Simulation summary

Ce4Rh4Si3 (C2/c, #15), (1 0 0) face / RPBE / adsorption energy of CO by RPBE: -1.791 eV
InAl4Sb5 (Imm2, #44), (1 0 0) face / r2SCAN / adsorption energy of whole NH3 in r2SCAN: -1.50 eV
Pd3Pt2 (I4/mmm, #139) / r2SCAN / largest atomic moment: 0.41 μB / magnetisation: 0.30 T / size of the spin polarisation at Fermi level: 48 % / lead of parallel spins over the best other order: 5 meV per magnetic atom
MgMoO4 (P-1), no spin / r2SCAN / volume: 10.9 Å³ per atom [measured: MgMoO4 (C2/m): volume = 13.23 Å³/atom (293 K, diffraction)]
SrCaAl4 (F-43m), (311) surface / r2SCAN / surface energy: 0.88 J/m²
La3NiIr2 (Cmcm, #63) / r2SCAN / shear modulus: 22 GPa / Young's modulus: 60 GPa
GeSiS4 (I-4, #82), (1 1 0) face / r²SCAN+rVV10 / semilocal electron affinity: 4.01 eV / semilocal ionisation energy: 6.70 eV
Ta4Ga2C (Pbam, #55), (1 2 0) face / r2SCAN / work function: 4.37 eV
Pt2Au13 (P-1, #2), (2 -1 0) face / r2SCAN / surface energy: 0.97 J/m²
L10 MnPd / the RPA on formation and cohesion (on r²SCAN's orbitals) (remark: from α-Mn) / formation energy by the RPA: -0.58 eV per atom
A15 Nb3Si (Pm-3n), interstitial C / r2SCAN / binding energy of one added C atom: -0.59 eV / volume that one added C atom takes up: 7.4 Å³ / change of the cell's net moment with one C atom added: 0.00 μB
Li3PdCu3 (P63/m) / r2SCAN / net moment: 0.00 μB per atom
MgMn2(PO4)2 (P-1, #2) / r²SCAN+U / shear modulus: 38 GPa / Young's modulus: 100 GPa
BaAg4 (C2/m, #12), neutral barium vacancy (V_Ba) / r2SCAN / change of the net moment by a vacancy: 0.00 μB
LaMoGe3 (P63/mmc, #194) / r2SCAN / density: 7.57 g/cm³ / energy above competing phases: 10 meV/atom / cohesive energy: 4.75 eV/atom / states at Fermi level: 0.32 per eV per atom
NaNdS2 (R-3m, #166), (10-14) face / r²SCAN+rVV10 (remark: 4f levels left out) / ionization potential: 5.24 eV
FePdSb6 (C2/m, #12), (1 0 -1) face, no spin / r2SCAN / surface energy: 0.87 J/m²
TaRhGa (Pnma, #62), (1 1 0) face / r2SCAN / work function: 4.36 eV
Fe2Co3Ga (P-3m1), (01-12) surface / r2SCAN / work function: 4.79 eV
CaCrSi2O6 (C2/c, #15) / r2SCAN / density: 3.53 g/cm³ / energy above competing phases: 91 meV/atom / cohesive energy: 6.07 eV/atom
AsPO5 (P212121, #19) / an optimally tuned hybrid (PBE-based) / tuned share of exact exchange at short range: 27.5 % / spread of the Wannier function that it's tuned on: 0.83 Å²
Fe4Co3 (R-3m, #166) / r2SCAN / net moment: 2.37 μB per atom
β'-Mo9O26, (0 1 0) face / r²SCAN+U / adsorption energy of H2O on a metal or metalloid ion: -0.78 eV / adsorption energy of CO on a metal or metalloid ion: -0.34 eV / adsorption energy of CO on a metal or metalloid ion less that of H2O: 0.44 eV
Gd2C (R-3m, #166) / r²SCAN+rVV10 / net moment: 5.18 μB per atom [measured: saturation moment per atom = 5.2 μB (anti-CdCl2-type layered rhombohedral, single crystal, 2 K, vibrating sample magnetometry)]